Simulation summary

At the PBE level, a (100) slab of palladium sulfide (Pd₄S) [No. 114] (5.2 Å film) shows an average nearest-neighbor distance of 2.293 Å, a slab thickness between the outermost nuclei of 4.275 Å and a minimum atomic pair distance r_min of 2.278 Å. According to PBE, a (010) slab of Cu-In compound CuIn₂ [No. 12] (8.9 Å film) has an E_surf of 0.42 J/m². According to PBEsol, a neutral C-site vacancy (V_{C}) (site 2 of 2) in Zr₄C₃N [No. 166] (32-atom cell, from the pure elements) (remark: doubtful: it includes the strain energy of another functional's geometry) has an energy of formation of 1.51 eV. At the r2SCAN level, the (110) surface of rock-salt CaSe [Fm-3m] (6.2 Å film) shows a valence band maximum below the vacuum level of 4.15 eV. According to rVV10, a sheet of BN [P-6m2] (1 layer) has an energy of cleavage of 0.41 J/m². When BaS (Fm-3m) is measured, the static permittivity is 11.3. At the PBE level, rock-salt BaS [Fm-3m] shows an ε_s of 15.0. According to PBEsol, a (100) slab of magnesium titanium oxide (Mg₂Ti₃O₈) [No. 12] (14.6 Å film) has a valence band maximum below the vacuum level of 5.83 eV. At the PBE level, a free-standing 2D crystal of CeZrO₂S₂ [No. 160] (1 layer) (remark: doubtful) shows a hole effective mass m_h* harmonically averaged over directions of 0.692 m₀. At the PBE level, a (111) slab of nickel silicide (NiSi₂) [No. 225] (6.3 Å film) shows an E_surf of 1.03 J/m². In experiments on the (110) surface of ZnTe (F-43m), the ionisation energy is 5.76 eV ((110) face). At the PBE0@PBE level, a (110)-oriented zinc-blende ZnTe surface (10.9 Å film) shows a valence band maximum below the vacuum level of 6.10 eV. Experimentally, bulk MgF2 (P42/mnm) has a band gap of 12.4 eV (reflectance). At the LAK level, a (101)-oriented rutile MgF₂ surface [No. 136] (10.3 Å film) shows a calculated direct band gap of 6.838 eV. At the HSE06@PBE level, a (001) slab of lutetium tantalum oxide (LuTaO₄) [No. 13] (5.2 Å film) shows a valence band maximum below the vacuum level of 8.04 eV. At the PBEsol level, a neutral Ge vacancy (next to 3 Ge and 1 Si) in Ge5SiC2 [P3m1] (32-atom cell) shows an average outward displacement of the defect's nearest neighbors of -0.427 Å and a greatest distance moved by any host atom of 0.521 Å. As measured, SiO2 (quartz, P3121) has a mean surface energy of 0.78 J/m² (powder). According to MACE-MPA-0 (machine-learned potential), a (0001) slab of low quartz (SiO₂) (7.3 Å film) has an E_surf of 2.20 J/m². According to PET-MAD-S 1.6 (machine-learned potential), a free-standing 2D crystal of 1T-TiSe₂ (1 layer) (remark: doubtful: it includes the strain energy of another functional's geometry) has an enthalpy of formation of -1.27 eV per atom. According to PBEsol, Fe₃Co₃Pd₂PtNi₃ [No. 6] (remark: doubtful: the cell and its end members may not have kept one structure) has an energy of mixing ΔE_mix (reference states: FeCoPtNi and FeCoPdNi, both in space group Pm) of 1.720 meV per atom. At the PBEsol level, a (010)-oriented LaCN₂Cl surface [No. 11] (6.0 Å film) shows a valence band maximum below the vacuum level of 5.74 eV. At the MACE-MPA-0 (machine-learned potential) level, FeCo4ZnO8 [R3m] shows an average volume per atom of 10.4 Å³ per atom. According to PBEsol, vanadium tungsten molybdenum silicide (VWMoSi₆) [No. 42] has an average volume per atom of 13.1 Å³ per atom. According to SevenNet-l3i5+D3(BJ) (machine-learned potential), In₂HfSiO₇ [No. 8] has an enthalpy of formation of -2.43 eV per atom. According to LDA, a neutral vanadium-site vacancy (v_{V}) in vanadium tantalum niobium carbide (VTaNbC₃) [No. 156] (24-atom cell) has an average outward displacement of the defect's nearest neighbors of 0.045 Å and a greatest distance moved by any host atom of 0.099 Å. According to PBEsol, a (110) slab of Al-Mn-Cu compound Al₂MnCu [No. 123] (5.9 Å film) has an E_surf of 1.72 J/m². At the PBEsol level, a (010)-oriented ordered Hf₀.₅Zr₀.₅O₂ surface [No. 59] (3.6 Å film) shows an EA of 2.52 eV. As measured, MoSe1.5Te0.5 (alloy, P63/mmc) has an optical gap of 1.42 eV (1 layer, photoluminescence peak). At the PBE+D3(BJ) level, Cl on the Se site (Cl_{Se}) (site 1 of 6) in ordered MoSe₁.₅Te₀.₅ [No. 156] (5.56% Cl) shows a calculated widest DOS gap near the Fermi level E_F of 0.489 eV and a calculated E_gap (HOMO-LUMO) of 0.000 eV.